{"formula": "Li₂BaMg₂Si₂", "sg": "#166", "xc": "r2SCAN", "E_f [eV/atom]": -0.4}
{"formula": "cesium lead tribromide (CsPbBr₃)", "sg": "#148", "xc": "HSEsol", "mean atomic volume [Å³/atom]": 43, "observed": "CsPbBr3 (Pnma): volume 39.66 Å³/atom (293 K, diffraction)"}
{"formula": "K₃Mn₂OsH₉", "sg": "#194", "xc": "r²SCAN+rVV10", "crystallographic density D_x [g/cm³]": 3.25, "formation energy with respect to competing phases [meV atom⁻¹]": 54, "cohesive energy of the solid [eV/atom]": 2.85}
{"formula": "Ti₂NiAs", "sg": "#31", "xc": "PBE", "E_f [eV/atom]": -0.7}
{"formula": "Sc₂RuZn₅", "sg": "#224", "xc": "r2SCAN", "calculated E_g [eV]": 0.0}
{"formula": "MgB₂C₂", "sg": "#164", "xc": "PBE", "calculated E_g [eV]": 2.0}
{"formula": "TlScAlF₇", "sg": "#4", "xc": "HSE06", "calculated E_g [eV]": 5.6}
{"formula": "Sr2NbMoO6", "sg": "P4/mbm", "xc": "r2SCAN", "crystallographic density D_x [g/cm³]": 5.92, "formation energy with respect to competing phases [meV atom⁻¹]": 16, "cohesive energy of the solid [eV/atom]": 6.17, "Fermi-level density of states [per eV per atom]": 0.12}